First-principles data

Q: What does r²SCAN give for scheelite-type LuVO$_4$ (I4$_1$/a, tetragonal) (+3% strain along the [110] axis, no transverse cell relaxation)?
A: The median energy of optical transitions is 6.760 eV, the strain-induced change in total energy is 7.516 meV per atom and the uniaxial stress (tension positive) is 7.700 GPa.

Q: What does r²SCAN give for Li2 S6 Si1 Y2 (Cc, monoclinic) (remark: doubtful)?
A: The hole conductivity effective mass (directional harmonic mean) is 1.334 mₑ.

Task: estimate the SevenNet-l3i5 (machine-learned potential) result for TiW2Mn (P4/nmm).
Answer: formation energy per atom -0.19 eV per atom

Task: estimate the EAM (force field) result for Al3 Mo5 (Imm2, orthorhombic) (remark: doubtful: it relaxed to a cell whose proportions differ from the given one's by over 8%).
Answer: polycrystalline shear modulus in the Voigt-Reuss-Hill approximation 60.30 GPa, VRH-averaged elastic modulus E 160.0 GPa, Poisson's ratio (Voigt–Reuss–Hill average) 0.327, polycrystalline longitudinal elastic wave velocity v$_l$ 5.729 km s⁻¹, polycrystalline shear wave velocity 2.905 km s⁻¹ and Debye characteristic temperature from elastic data 382.4 K

Task: estimate the SevenNet-0+D3(BJ) (machine-learned potential) result for CO2 (Pbcn) (at 8 GPa).
Answer: atomic volume 9.8 Å³/atom
In experiments on CO2 (Pa-3) at ambient pressure, the volume is 14.82 Å³/atom (150 K, diffraction).

Task: estimate the SevenNet-l3i5+D3(BJ) (machine-learned potential) result for Mg3SiS2F6 (P-3m1).
Answer: K$_0$ 67 GPa

Task: estimate the GGA-PBEsol result for Al5 Sn1 Sr4 (Amm2, orthorhombic).
Answer: lowest ω$_{opt}$(Γ) (< 0 if imaginary) 52.99 cm⁻¹

Q: What does optPBE-vdW give for Ag1 Hf1 Pd1 (I4mm, tetragonal) (+1% uniaxial deformation along [110])?
A: The density of states within about 0.2 eV of the Fermi energy is 0.395 states/eV per atom, the mean Fermi speed is 5.173 10⁵ m/s, the strain-induced change in total energy is 1.131 meV per atom and the uniaxial stress (tension positive) is 2.084 GPa.

Q: What does rev-vdW-DF2 give for Ge1 O3 Sn1 (P2$_1$/m, monoclinic) (remark: doubtful: it relaxed to a cell whose proportions differ from the given one's by over 8%)?
A: The average electron effective mass is 0.44 mₑ.

Task: estimate the GLLB-SC result for Al3GaSe6 (Cm) (+3% biaxial strain in the (001) plane, other dimensions held).
Answer: hole conductivity effective mass (directional harmonic mean) 0.675 mₑ

Task: estimate the SevenNet-l3i5 (machine-learned potential) result for Ba2 O9 Pb1 Ru3 (R-3m, rhombohedral).
Answer: polycrystalline shear modulus in the Voigt-Reuss-Hill approximation 23.58 GPa, VRH-averaged elastic modulus E 66.06 GPa, elastic stiffness c11 163.7 GPa, elastic stiffness c12 92.88 GPa, elastic stiffness c13 74.47 GPa and elastic stiffness c33 187.2 GPa

Task: estimate the BEEF-vdW result for Cu2 Ga2 O5 Se2 Sr3 (I4/mmm, tetragonal) (+0.5% uniaxial deformation along [100]).
Answer: strain-induced change in total energy 0.065 meV per atom and uniaxial stress (tension positive) 0.343 GPa

Q: What does GW (G0W0@HSE06) give for Ag1 Al1 Cd1 Te3 (Cm, monoclinic) (biaxial ε$_∥$ = +0.8%, (001) plane)?
A: The calculated min. direct gap is 1.605 eV.

Task: estimate the GGA-PBEsol result for Ni2 Sn1 Zr1 (Fm-3m, cubic).
Answer: formation energy per atom -0.57 eV per atom

Task: estimate the r²SCAN result for As5 B6 Sb1 (Pm, monoclinic).
Answer: atomic volume 14.4 Å³/atom

Q: What does PET-MAD-S 1.6+D3(BJ) (machine-learned potential) give for Cd6 S5 Te1 (R3, rhombohedral) (at p = 3 GPa)?
A: The atomic volume is 25.1 Å³/atom.

Q: What does r²SCAN+D3(BJ) give for C$_5$H$_5$ClIP (P2$_1$/m, monoclinic)?
A: The calculated energy gap is 3.23 eV.

Q: What does HSE12s give for ZrCuSi (P63/mmc) (remark: without LO-TO splitting)?
A: The highest phonon wavenumber at q = 0 (without LO–TO splitting) is 376 cm⁻¹.

Task: estimate the HSE06 result for Ba2SnO4 (Fddd) (remark: doubtful: it includes the strain energy of another functional's geometry).
Answer: formation energy per atom -2.36 eV per atom

Q: What does HSE06 give for K2NiF4-type Ca2GeO4 (I4/mmm) (+1.5% biaxial strain in the (100) plane)?
A: The atomic volume is 11.9 Å³/atom.
When unstrained Ca2GeO4 (Pnma) is measured, the volume is 14.46 Å³/atom (295 K, diffraction).

Q: What does GGA-PBEsol give for Ag1 Li1 O4 Sr2 (P4/mmm, tetragonal) (remark: without LO-TO splitting)?
A: The highest phonon wavenumber at q = 0 (without LO–TO splitting) is 584 cm⁻¹.

Task: estimate the PBEsol+DMFT result for Pt1 Sn1 Te6 Ti1 (Cm, monoclinic).
Answer: maximum dynamically screened moment of a d shell in the paramagnetic state 0.094 Bohr magnetons and largest instantaneous d-shell magnetic moment 1.555 Bohr magnetons

Task: estimate the HSE06 result for Fe7 Mn1 (Fm-3m, cubic).
Answer: calculated energy gap 0.00 eV

Task: estimate the GGA-PBEsol result for Ag3Cu (Pmmn).
Answer: density of states within about 0.2 eV of the Fermi energy 0.304 states/eV per atom, polycrystalline shear modulus in the Voigt-Reuss-Hill approximation 34.02 GPa, VRH-averaged elastic modulus E 93.67 GPa, Poisson's ratio (Voigt–Reuss–Hill average) 0.377, polycrystalline longitudinal elastic wave velocity v$_l$ 4.061 km s⁻¹ and polycrystalline shear wave velocity 1.807 km s⁻¹

Task: estimate the MACE-MPA-0 (machine-learned potential) result for O8 S1 Sb8 Te3 (P4/mmm, tetragonal) (remark: without LO-TO splitting).
Answer: highest phonon wavenumber at q = 0 (without LO–TO splitting) 417 cm⁻¹

Q: What does r²SCAN give for Ag2GaBiGeO6 (C2)?
A: The average electron effective mass is 1.22 mₑ.

Q: What does GGA-PBEsol give for Ag4 Ca3 In2 (C2/m, monoclinic)?
A: The formation energy per atom is -0.34 eV per atom.

Task: estimate the SevenNet-0 (machine-learned potential) result for Al2 La1 O6 Y1 (P4/mmm, tetragonal).
Answer: formation energy per atom -3.28 eV per atom

Task: estimate the LAK result for Ge1 Hf1 Ti1 (P4/nmm, tetragonal).
Answer: atomic volume 18.2 Å³/atom

Q: What does HSE06 give for TiCo2Sn (P4/mmm) (+1% biaxial strain in the (001) plane) (remark: doubtful)?
A: The net magnetic moment μ is 0.51 μB per atom.
Experimentally, unstrained TiCo2Sn (Heusler, L2_1, Fm-3m) has a saturation moment per atom of 0.472 μB.

Q: What does GGA-PBEsol give for ordered CdBe$_2$Se$_{1.5}$Te$_{1.5}$ (P3m1, trigonal)?
A: The formation energy per atom is -0.42 eV per atom.

Task: estimate the PET-OMAD-S (machine-learned potential) result for Au4Pb (I4/m).
Answer: K$_0$ 109 GPa